{"compound": "LaCuO₃", "space_group": "Pbcm, #57", "method": "r2SCAN meta-GGA", "electronic permittivity": 6.15, "ionic permittivity": 7.73, "refractive index": 2.48, "birefringence": 0.632, "reflectance below the gap": 0.181, "electronic polarisability [Å³ per formula unit]": 10.5}
{"compound": "βII-Li₂MnSiO₄", "system": "at 300 K", "method": "r2SCAN+U", "lattice thermal conductivity [W/(m K)]": 10, "isotopically pure lattice thermal conductivity [W/(m K)]": 10, "lattice thermal conductivity in 100 nm grains [W/(m K)]": 6.1, "lattice thermal diffusivity [mm²/s]": 3.8, "isochoric heat capacity [MJ/(m³ K)]": 2.71, "heat capacity weighted anharmonic linewidth percent of frequency": 1.3}
{"compound": "C₆H₅O₃PSn", "space_group": "Cc, #9", "system": "electrons", "method": "r2SCAN+SOC", "Seebeck coefficient at 300 K (doping 1e+18 per cm³) [μV/K]": -680, "Seebeck coefficient at 300 K (doping 1e+19 per cm³) [μV/K]": -482, "Seebeck coefficient at 300 K (doping 1e+20 per cm³) [μV/K]": -287, "Seebeck coefficient at 300 K (doping 1e+21 per cm³) [μV/K]": -111}
{"compound": "BaFe₂O₄", "space_group": "Cmc2₁, #36", "method": "r2SCAN+U and HSE06", "elastic constant (C44) [GPa]": 33.1, "elastic constant (C55) [GPa]": 30.4, "elastic constant (C66) [GPa]": 32.4}
{"compound": "monoclinic GaTe", "space_group": "C2/m", "system": "at 300 K", "method": "r2SCAN+rVV10", "lattice thermal conductivity (a) [W/(m K)]": 2.2, "lattice thermal conductivity (b) [W/(m K)]": 10, "lattice thermal conductivity (c) [W/(m K)]": 2.8, "measured": "thermal conductivity 8 W/(m K) (single crystal, 300 K, laser flash)"}
{"compound": "lucabindiite (KAs₄O₆Cl)", "method": "r2SCAN+rVV10", "remark": "without LO-TO splitting", "top optical phonon [cm-1]": 820}
{"compound": "La3Ir2B2N3", "space_group": "I4/mmm", "method": "PBEsol+SOC", "electron phonon coupling lambda": 0.36, "three lowest branches share of lambda [%]": 14, "superconducting temperature [K]": 0.18, "superconducting temperature anisotropic [K]": 0.26, "superconducting temperature by McMillan's formula [K]": 0.22, "superconducting temperature by Allen and Dynes formula [K]": 0.23}
{"compound": "KIn(C₂O₄)₂·4H₂O", "space_group": "I4₁/a, #88", "method": "r2SCAN+rVV10", "remark": "without LO-TO splitting", "top optical phonon [cm-1]": 3647}
{"compound": "Sr₂CaIrO₆", "space_group": "I4/m, #87", "method": "r2SCAN meta-GGA", "remark": "has imaginary modes", "most imaginary phonon frequency [cm-1]": -68, "highest phonon frequency [cm-1]": 773}
{"compound": "CuAl₃Se₅", "space_group": "P1, #1", "method": "r2SCAN meta-GGA", "largest longitudinal e [C/m²]": 0.16, "largest longitudinal d [pC/N]": 2.1, "largest shear d [pC/N]": 3.0, "size of hydrostatic d [pC/N]": 1.0, "largest longitudinal g [mV m/N]": 27.4, "largest thickness coupling k2 [%]": 0.4}
{"compound": "AgCuAl₂O₄", "space_group": "P6̄m2, #187", "method": "r2SCAN meta-GGA", "remark": "signs depend on the cell's orientation", "ions' part of the Pockels coefficient (r22) [pm/V]": 0.09}
{"compound": "CdIn₄Sb₄Se", "space_group": "R3m, #160", "system": "electrons", "method": "r2SCAN+SOC", "remark": "The undoped crystal's own electrons and holes change the coefficient by 10 μV/K or more up to 10¹⁸ per cm³ at 300 K, up to 10¹⁸ at 600 K and up to 10¹⁹ at 900 K, and the second set's often at heavier doping and lower temperature too. Those values hang on the gap, and on giving electrons and holes the same relaxation time. r2SCAN can close a real gap. HSE06 gives these bands a gap of 0.09 eV", "Seebeck coefficient at 300 K (doping 1e+18 per cm³) [μV/K]": -77, "Seebeck coefficient at 300 K (doping 1e+19 per cm³) [μV/K]": -44}
{"compound": "SrHfTeO₆", "space_group": "P3̄1c, #163", "method": "HSE06 hybrid DFT", "electronic permittivity": 3.21, "refractive index": 1.79, "birefringence": 0.191, "reflectance below the gap": 0.080, "electronic polarisability [Å³ per formula unit]": 13.4}
{"compound": "CdGa4Sb4Se", "space_group": "R3m", "system": "holes", "method": "r2SCAN+SOC", "remark": "The undoped crystal's own electrons and holes change the coefficient by 10 μV/K or more up to 10¹⁸ per cm³ at 600 K and up to 10¹⁹ at 900 K, and the second set's often at heavier doping and lower temperature too. Those values, of which some even have their sign reversed, hang on the gap, and on giving electrons and holes the same relaxation time. r2SCAN usually makes a gap too narrow. HSE06 gives these bands a gap of 0.60 eV", "Seebeck coefficient at 300 K (doping 1e+18 per cm³) [μV/K]": 299, "Seebeck coefficient at 300 K (doping 1e+19 per cm³) [μV/K]": 123, "Seebeck coefficient at 300 K (doping 1e+20 per cm³) [μV/K]": 46}
{"compound": "CsLiSO₄", "space_group": "P2₁/c, #14", "method": "HSE06 hybrid DFT", "electronic permittivity": 2.28, "refractive index": 1.51, "birefringence": 0.004, "reflectance below the gap": 0.041, "electronic polarisability [Å³ per formula unit]": 8.13}
{"compound": "NaErS₂", "space_group": "R3̄m, #166", "method": "r2SCAN meta-GGA", "mean longitudinal polar phonon [meV]": 38}
{"compound": "As2Te2Se", "space_group": "R-3m", "method": "r2SCAN+rVV10", "rms displacement along one axis at 298 K (As) [Å]": 0.147, "rms displacement along one axis at 298 K (Te) [Å]": 0.105, "rms displacement along one axis at 298 K (Se) [Å]": 0.119}
{"compound": "Be₄TeO₇", "space_group": "F4̄3m, #216", "system": "at 600 K", "method": "r2SCAN meta-GGA", "lattice thermal conductivity [W/(m K)]": 26, "isotopically pure lattice thermal conductivity [W/(m K)]": 27, "lattice thermal conductivity in 100 nm grains [W/(m K)]": 17, "lattice thermal diffusivity [mm²/s]": 6.8, "isochoric heat capacity [MJ/(m³ K)]": 3.86, "heat capacity weighted anharmonic linewidth percent of frequency": 0.94}
{"compound": "Na₃BiO₄", "space_group": "P2/c, #13", "system": "electrons", "method": "HSE06+SOC", "Seebeck coefficient at 600 K (doping 1e+18 per cm³) [μV/K]": -475, "Seebeck coefficient at 600 K (doping 1e+19 per cm³) [μV/K]": -280, "Seebeck coefficient at 600 K (doping 1e+20 per cm³) [μV/K]": -113}
{"compound": "Mn₃(AsO₄)₂", "space_group": "P2₁/c, #14", "method": "r2SCAN+U", "energy above hull [meV/atom]": 0.0, "density [g/cm³]": 4.32}
{"compound": "MgCd₇O₈", "space_group": "P3m1, #156", "system": "electrons", "method": "r2SCAN+SOC", "remark": "The undoped crystal's own electrons and holes change the coefficient by 10 μV/K or more up to 10¹⁸ per cm³ at 600 K and up to 10¹⁹ at 900 K, and the second set's often at heavier doping and lower temperature too. Those values hang on the gap, and on giving electrons and holes the same relaxation time. r2SCAN usually makes a gap too narrow. HSE06 gives these bands a gap of 1.45 eV", "Seebeck coefficient at 600 K (doping 1e+18 per cm³) [μV/K]": -320, "Seebeck coefficient at 600 K (doping 1e+19 per cm³) [μV/K]": -158, "Seebeck coefficient at 600 K (doping 1e+20 per cm³) [μV/K]": -55}
{"compound": "Rb3BS3", "space_group": "P21/c", "method": "r2SCAN and r2SCAN+rVV10", "electronic permittivity": 3.19, "ionic permittivity": 3.37, "refractive index": 1.79, "birefringence": 0.077, "reflectance below the gap": 0.080, "electronic polarisability [Å³ per formula unit]": 20.5}
{"compound": "FeAsP", "space_group": "P2₁/c, #14", "system": "at 300 K", "method": "r2SCAN meta-GGA", "median free path (heat carriers) [nm]": 88, "median speed (heat carriers) [km/s]": 3.9, "median lifetime (heat carriers) [ps]": 21}
{"compound": "Sr₂ZnZrS₅", "space_group": "Cmc2₁, #36", "method": "r2SCAN meta-GGA", "mean longitudinal polar phonon [meV]": 30}